Calculated properties

Compound; Symmetry; Case; Method; Remark; Result; measured
MgCdTe2 (magnesium cadmium telluride); #115; -; r2SCAN; -; volume 34.5 Å³ per atom; -
rock-salt TiN; Fm-3m; +1.2% biaxial strain in the (111) plane; LDA; -; volume 9.3 Å³ per atom; unstrained TiN (Fm-3m): volume = 9.49 Å³/atom (diffraction)
Fe4AlGe3 (iron aluminum germanide); #229; -; RPA@PBEsol; doubtful: it includes the strain energy of another functional's geometry; energy of formation -0.02 eV per atom; -
SrCaI4 (strontium calcium iodide); #10; ε_biax = +2% in the (100) plane; HISS+SOC; -; calculated smallest direct gap 4.785 eV; -
zinc-blende aluminum nitride; -; +3% [001] uniaxial strain; HSE06; -; calculated smallest direct gap 5.413 eV; AlN (F-43m): smallest direct gap = 5.93 eV (film, spectroscopic ellipsometry)
Na2TlInBr4 (sodium thallium indium bromide); #10; -; PBEsol; -; calculated smallest direct gap 2.395 eV; -
PdPbF6; R-3; +2% biaxial strain in the (0001) plane, other dimensions held; PET-MAD-S 1.6+D3(BJ) (machine-learned potential); without LO-TO splitting; top optical phonon 551 cm⁻¹; -
TlBiCl6 (thallium bismuth chloride); #149; -; r2SCAN+D3(BJ); -; lowest optical phonon at the zone centre (negative if imaginary) 30.41 cm⁻¹; -
W2Rh2CuAl3; P4mm; on the lattice of W2Ag2CuAl3; r2SCAN; -; "resistivity from phonons at 300 K (in the basal plane) 45.22 μΩ cm; resistivity from phonons at 300 K (along c) 135.8 μΩ cm; electron-phonon coupling constant λ 0.410; electrons' mean free path at 300 K 3.781 nm"; -
ZrPdCuSn intermetallic; #216; -; PBEsol; -; volume 16.9 Å³ per atom; -
Ti2MoC2Si; P-6m2; -; r2SCAN; -; resistivity at 300 K 61.4 μΩ cm; -
NiCu2Sn intermetallic; #38; lattice fixed to that of AgCu2Sn; PBEsol; -; density of states within about 0.2 eV of the Fermi level 0.547 states/eV per atom; -
MoSi2-type PdTi2; #139; -; MS2; -; "density of states within about 0.2 eV of the Fermi level 0.601 states/eV per atom; mean Fermi velocity 4.426 10⁵ m/s"; -
Al3As3Ga2Sb2; #8; -; PBEsol; doubtful; static permittivity 14.2; -
Heusler Pd2SnTi; #225; -; r2SCAN; -; volume 16.6 Å³ per atom; -
BaSr2La4O9; R3; -; AM05; doubtful: it includes the strain energy of another functional's geometry; energy of formation -3.02 eV per atom; -
Ba2AuIn3 intermetallic; #8; -; LDA; -; density of states within about 0.2 eV of the Fermi level 0.677 states/eV per atom; -
TiNiPd2 intermetallic; #123; under 9 GPa; HSE06; -; "density of states within about 0.2 eV of the Fermi level 0.256 states/eV per atom; mean Fermi velocity 3.350 10⁵ m/s"; -
TiAg2 intermetallic; #139; -; r2SCAN; -; "density 8.611 g/cm³; mean distance to the nearest neighbour 2.814 Å; lattice constant a 3.395 Å; lattice constant c 8.818 Å; shortest distance from Ag to another atom 2.814 Å"; -
AsP2SeY4; #10; +1.5% biaxial strain in (001), no Poisson relaxation; HSE06; -; calculated band gap 0.00 eV; -
TiIrRhIn intermetallic; #119; -; MACE-MPA-0 (machine-learned potential); without LO-TO splitting; top optical phonon 228 cm⁻¹; -
VNiIrPt; Pmmm; -; HSE06; -; net moment 0.55 μB per atom; -
Sc3Bi2Se (scandium bismuth selenide); #71; -; PBEsol; -; energy of formation -1.02 eV per atom; -
TiTaRe2 intermetallic; #47; -; MS-PBEl; -; "density of states within about 0.2 eV of the Fermi level 0.499 states/eV per atom; mean Fermi velocity 6.003 10⁵ m/s"; -